Calculated properties

BLYP gives Na2WO4 (Fd-3m) a static permittivity of 6.6. Experiment gives it a static permittivity of 5.6 (ceramic, microwave frequency).
DFT (LDA) gives 3C-carborundum a volume of 10.1 Å³ per atom. In the lab, it shows a volume of 10.35 Å³/atom (diffraction).
rVV10 gives L12 ScPt3 (Pm-3m) an energy of formation of -1.04 eV per atom. In experiments on it, the formation enthalpy is -380 kJ/mol.
r2SCANh gives Ca4LaO(BO3)3 (Cm) a volume of 12.9 Å³ per atom. Measurements on it find a volume of 13.01 Å³/atom (diffraction).
optB86b-vdW gives L21 Pd2TiIn an energy of formation of -0.58 eV per atom.
revPBE+D3 gives cerium hexaboride (Pm-3m, cubic) a volume of 9.7 Å³ per atom. As measured, it has a volume of 10.11 Å³/atom (100 K, diffraction).
optB86b-vdW predicts that Br9 Rb3 Sb2 (P-3m1, trigonal) has a lattice constant a of 7.748 Å and a lattice constant c of 9.622 Å. Experimentally, Br9 Rb3 Sb2 (P-3m1) has a = 7.939, c = 9.718 Å (diffraction).
DFT (PBEsol) predicts that hexagonal tungsten monocarbide (P-6m2, hexagonal) has a lattice constant c of 2.828 Å. In experiments on it, a = 2.906, c = 2.839 Å (α, hexagonal).
DFT (r2SCAN) predicts that gallium monophosphide has a static permittivity of 11.2. Measurements on it find a static permittivity of 11 (298 K).
HSEsol predicts that manganese distannide (I4/mcm, tetragonal) has an energy of formation of -0.01 eV per atom. When it is measured, the formation enthalpy is -27.4 kJ/mol (tetragonal, 298 K).
r2SCAN+D3 gives C14 NbMn2 an energy of formation of -0.06 eV per atom. Experiment gives it a formation enthalpy of -45.2 kJ/mol (at 298 K, by drop calorimetry).
DFT (r2SCAN) gives C14 CaMg2 a cohesive energy of 1.97 eV per atom.
DFT (r2SCAN) predicts that Ir1 Sn1 Zr1 (P-62c, hexagonal) has an energy of formation of -0.84 eV per atom.
DFT (r2SCAN) predicts that H-phase Ti2CS has a bulk modulus of 189 GPa. When Ti2CS (P63/mmc) is measured, the bulk modulus is 140 GPa (hexagonal MAX phase, polycrystal, 298 K, sound velocities).
hybrid DFT (HSE06) gives farringtonite Mg3(PO4)2 (P21/c) a lattice constant a of 5.076 Å, a lattice constant b of 8.240 Å and a cell angle β of 120.52 degrees. Experiment gives it a = 5.075, b = 8.236, c = 8.831 Å (powder XRD, on the paper's own axes).
r2SCAN+D4 predicts that cubic perovskite strontium titanium trioxide (remark: the highest of several) has a LO phonon at Γ of 779 cm⁻¹.
PBE0 gives Ag2 Nb1 P2 S8 (Pnma, orthorhombic) a calculated least direct gap of 3.47 eV.
r2SCAN+D4 gives EuMnO3 (Pnma) an energy of formation of -2.81 eV per atom.
rVV10 gives Cs2 Hg1 Se2 (Pbam, orthorhombic) a lattice constant a of 8.298 Å, a lattice constant b of 10.285 Å and a lattice constant c of 4.772 Å. When Cs2 Hg1 Se2 (Pbam) is measured, a = 8.185, b = 10.33, c = 4.711 Å (100 K, diffraction, on the paper's own axes).
HSEsol gives Al1 Ge1 Na1 (P4/nmm, tetragonal) a Debye temperature of 329 K.
revPBE+D3 gives MgCu2 (Fd-3m) an energy of formation of -0.11 eV per atom. As measured, it has a formation enthalpy of -35.1 kJ/mol, or -0.121 eV/atom (cubic, 298 K).
PET-MAD, Reuss's bound at 300 K, on a structure that the potential relaxed and DFT didn't predicts that c-boron monophosphide has a bulk modulus of 165 GPa. Experimentally, it has a bulk modulus of 169 GPa.
r2SCAN+D4 gives delta′-LiAl3 (Pm-3m, cubic) an isotropic shear modulus of 51.6 GPa, an isotropic Young's modulus of 125 GPa, an isotropic Poisson's ratio of 0.210, an elastic constant C11 of 150 GPa, an elastic constant C12 of 32.8 GPa and an elastic constant C13 of 32.8 GPa.
PBE0 gives pyrochlore LHO a calculated band gap of 6.69 eV. In the lab, La2Hf2O7 (Fd-3m) shows a band gap of 5.6 eV (film, photoconductivity).
LAK gives K2Cd(CN)4 (Fd-3m) an energy of formation of -0.15 eV per atom.
DFT (PBEsol) gives cubic Laves phase LuAl2 (Fd-3m) a lattice constant a of 7.680 Å. In the lab, LuAl2 (Fd-3m) shows a = 7.744 Å (powder XRD).
optB88-vdW gives manganese tungsten oxide (P2/c, monoclinic) (remark: without LO-TO splitting) a top optical phonon of 785 cm⁻¹. In the lab, it shows a highest zone-centre phonon of 885 cm⁻¹ (Raman scattering).
revPBE gives gallium bromide (P2_1/c, monoclinic) (remark: it relaxed far from the starting structure) a lattice constant a of 10.235 Å, a lattice constant b of 8.266 Å, a lattice constant c of 13.847 Å and a cell angle β of 110.08 degrees.
PBE+D3 predicts that In1 Nb1 O6 Sr2 (P2_1/c, monoclinic) has a volume of 13.5 Å³ per atom. In the lab, it shows a volume of 13.35 Å³/atom (diffraction).
vdW-DF3-opt2 gives Fe2VSn (Fm-3m) (remark: in its own antiferromagnetic order) a net moment of 0.00 μB per atom.
DFT (r2SCAN) gives spinel zinc thiochromite an elastic constant C33 of 145 GPa, an elastic constant C44 of 55.9 GPa and an elastic constant C66 of 55.9 GPa.
optB86b-vdW predicts that OsSe2 (Pa-3) has a volume of 17.9 Å³ per atom. Experimentally, it has a volume of 17.52 Å³/atom (diffraction).